rVV10 gives SbCl5 (antimony pentachloride) (No. 14) a formation enthalpy of -0.82 eV atom⁻¹.
PET-OMAD-S (machine-learned potential) predicts that CdPb4Te5 (No. 139) (-1% biaxial strain in the (001) plane) has a strain energy of 2.411 meV atom⁻¹ and a mean biaxial stress (tension positive) of -1.226 GPa.
r²SCAN+rVV10 predicts that CaBr2 (calcium bromide) (No. 166) (on the lattice of SrBr2) has a calculated lowest direct band-gap energy E_dir of 4.628 eV.
r²SCAN gives Au2PtAl3 (No. 123) a density of electronic states g(E) within roughly 0.2 eV on either side of the Fermi level of 0.242 states/eV per atom.
r²SCAN predicts that Ir2Co3Si5 (No. 12) (+1.6% uniaxial strain along [100]) has a cell volume per atom of 12.0 Å^3/atom.
GGA-PBEsol gives In4IrSc5 (No. 123) (-1% biaxial strain in the (001) plane) a density of electronic states g(E) within roughly 0.2 eV on either side of the Fermi level of 0.877 states/eV per atom, a strain energy of 1.184 meV atom⁻¹ and a mean biaxial stress (tension positive) of -0.647 GPa.
GGA-PBEsol gives AlNb2CrC3 (No. 160) a density of electronic states g(E) within roughly 0.2 eV on either side of the Fermi level of 0.423 states/eV per atom.
HSE predicts that Mg4SiGe3P2As6 (No. 1) has a calculated VBM–CBM gap of 1.92 eV.
GGA-PBEsol gives perovskite lanthanum titanium trioxide (No. 62) (-0.8% uniaxial strain along [001]) a calculated VBM–CBM gap of 0.00 eV. As measured, unstrained LaTiO3 (orthorhombic perovskite, Pnma) has a band gap of 0.2 eV (Mott gap).
PET-OMat-S+D3(BJ) (machine-learned potential) gives CSe2 (carbon diselenide) (No. 205) (at 1 GPa) an enthalpy relative to the R-3c phase of 5.000 meV atom⁻¹.
vdW-DF-C09 predicts that Zr3S3Se2Te (No. 156) has a density of electronic states g(E) within roughly 0.2 eV on either side of the Fermi level of 0.199 states/eV per atom.
GGA-PBEsol gives orthorhombic Bi2Se3 (Pnma) (remark: doubtful) a directionally averaged hole effective mass (harmonic mean) of 0.306 m₀. As measured, Bi2Se3 (R-3m) has a hole mass of 0.25 m_e (1e+19 carriers per cm³, density-of-states, p-type, approximate).
HSE predicts that BiAg2AsSe4 (No. 74) (remark: doubtful) has a calculated VBM–CBM gap of 0.30 eV.
rVV10+SOC gives Pt3TaS3Se5 (No. 156) a density of electronic states g(E) within roughly 0.4 eV on either side of the Fermi level of 0.350 states/eV per atom.
GGA-PBEsol gives AlFe2B2 (No. 65) (+3.6% shear strain between [100] and [001]) a density of electronic states g(E) within roughly 0.2 eV on either side of the Fermi level of 0.510 states/eV per atom, a spin polarization near E_F of -11.30 %, a largest atomic spin magnetic moment of 1.206 μB, a strain energy of 6.737 meV atom⁻¹ and a stress in shear of 6.727 GPa. In experiments on unstrained AlFe2B2 (orthorhombic AlFe2B2 type, Cmmm), the ordered moment is 1 μB (powder, for Fe, magnetometry).
evGW@r²SCAN gives AlGaPAs (No. 25) a calculated VBM–CBM gap of 2.03 eV.
HSE12 predicts that MnN (manganese mononitride) (No. 139) (+1% biaxial strain in the (001) plane) has a total magnetic moment per atom of 0.00 μ_B/atom.
SevenNet-l3i5 (machine-learned potential) predicts that LaHfAgN (Cmcm) (remark: without LO-TO splitting) has a highest Γ-point phonon frequency of 425 1/cm.
WC gives Ru3Ti5 (No. 229) a density of electronic states g(E) within roughly 0.2 eV on either side of the Fermi level of 1.119 states/eV per atom, a largest atomic spin magnetic moment of 0.000 μB and a spin polarization near E_F of -3.93 %.
HSE gives Ni7Co2MoW2 (No. 12) (-4.5% biaxial strain in the (010) plane) a calculated VBM–CBM gap of 0.00 eV.
PET-MAD-S 1.6+D3(BJ) (machine-learned potential) gives Cd3HgSe2Te2 (No. 156) a formation enthalpy of -0.53 eV atom⁻¹.
GGA-PBEsol gives stannite Ag2ZnSiSe4 (I-42m) (-1.5% biaxial strain in the (001) plane) a cell volume per atom of 23.2 Å^3/atom.
HSE gives AgInSe2 (silver indium selenide) (No. 166) a cell volume per atom of 22.7 Å^3/atom. Experiment gives AgInSe2 (I-42d) a volume of 27.00 Å³/atom (diffraction).
BEEF-vdW predicts that RhCrZr2 (No. 65) has a cell volume per atom of 17.5 Å^3/atom.